Crystal	Space group	System	Theory	V/N [Å³/atom]	expt.
rock-salt InAs	Fm-3m	-4.5% uniaxial strain along [110]	PET-MAD-S 1.6 (machine-learned potential)	22.6	unstrained InAs (F-43m): volume = 27.79 Å³/atom (diffraction)